Computed values

Calculations on InGaAsP [Pmm2] with DFT-LDA yield a calculated Eg^dir of 0.222 eV.
Calculations on LaPtInSi2 [Pmm2] (+2% uniaxial strain along [100]) with r2SCAN meta-GGA (remark: doubtful: it includes the strain energy of another functional's geometry) yield a strain energy of 2.733 meV/atom.
Calculations on SnGeBiSb3Te8 [Pm] with SCAN (remark: doubtful: it includes the strain energy of another functional's geometry) yield a formation enthalpy of 0.00 eV per atom.
With HSE06+D3(BJ), we obtain for argutite (germanium(IV) oxide) (uniaxial strain ∥ [110]: +0.75%) a calculated Eg^dir of 3.025 eV. Experimentally, unstrained GeO2 (rutile, P42/mnm) has a band gap of 4.68 eV.
With PW91, we obtain for MgIn2TiO6 [P4/mmm] a DOS near EF (about ±0.2 eV) of 0.229 states/eV per atom.
Calculations on MgCo6Ge6 [P6/mmm] (uniaxial strain ∥ [11-20]: +3.6%) with DFT (PBEsol) yield a calculated band gap of 0.00 eV.
With revTPSS, we obtain for LaRu2P2 [I4/mmm] (remark: doubtful: it includes the strain energy of another functional's geometry) a formation enthalpy of -1.05 eV per atom.
With DFT-LDA, we obtain for Cu2GeSe3 (copper germanium selenide) [Cm] (remark: doubtful: it includes the strain energy of another functional's geometry) a formation enthalpy of -0.17 eV per atom. Experiment gives Cu2GeSe3 (Cc) a formation enthalpy of -173.9 kJ/mol (powder, 298 K, EMF with a solid Cu+ electrolyte).
With PBE+D3, we obtain for simple cubic arsenic a Poisson's ratio (Voigt–Reuss–Hill average) of 0.279, a longitudinal sound velocity vl (polycrystalline) of 4.710 km/s, an isotropic aggregate VS of 2.607 km/s and an elastic Debye temperature θD of 317.6 K. When As (rhombohedral, R-3m) is measured, the Debye temperature is 290 K (calorimetric, from specific heat between θ/2 and θ).
With DFT (PBE), we obtain for K6TaNbO16 [C2] (under biaxial strain of -3% in the (001) plane) a distance from tantalum to the furthest atom in its first coordination sphere of 2.072 Å and a strain perpendicular to the (001) plane of 3.008 %.
Calculations on Li2CaZrO4 [P-3m1] with DFT-LDA (remark: doubtful: the gap is so narrow that the bands may be inverted) yield an electron effective mass of 1.93 m_0.
With DFT (PBEsol), we obtain for TiNbN2 [P4/mmm] (under biaxial strain of +1.6% in the (110) plane) (remark: doubtful) a ⟨vF⟩ of 7.380 10⁵ m/s.
Calculations on Ta3VS10 [P4mm] with revPBE yield a DOS near EF (about ±0.4 eV) of 0.453 states/eV per atom, a near-EF spin polarization of 25.06 % and a maximum local spin moment of 0.925 μB.
Calculations on Ba2SbNbSe6 [P-3m1] with DFT (PBEsol) yield an atomic volume of 28.6 A^3/atom.
Calculations on La2SSe2 [P-6m2] with PET-OMat-S+D3(BJ) (machine-learned potential) yield a C44 of 6.44 GPa, a Poisson's ratio (Voigt–Reuss–Hill average) of 0.396, a longitudinal sound velocity vl (polycrystalline) of 3.771 km/s, an isotropic aggregate VS of 1.564 km/s and an elastic Debye temperature θD of 162.8 K.
With PET-OMAD-S (machine-learned potential), we obtain for YNi4B [P6/mmm] (uniaxial strain ∥ [11-20]: -1.5%) a strain energy of 1.692 meV/atom and a uniaxial stress σ (positive in tension) of -3.081 GPa.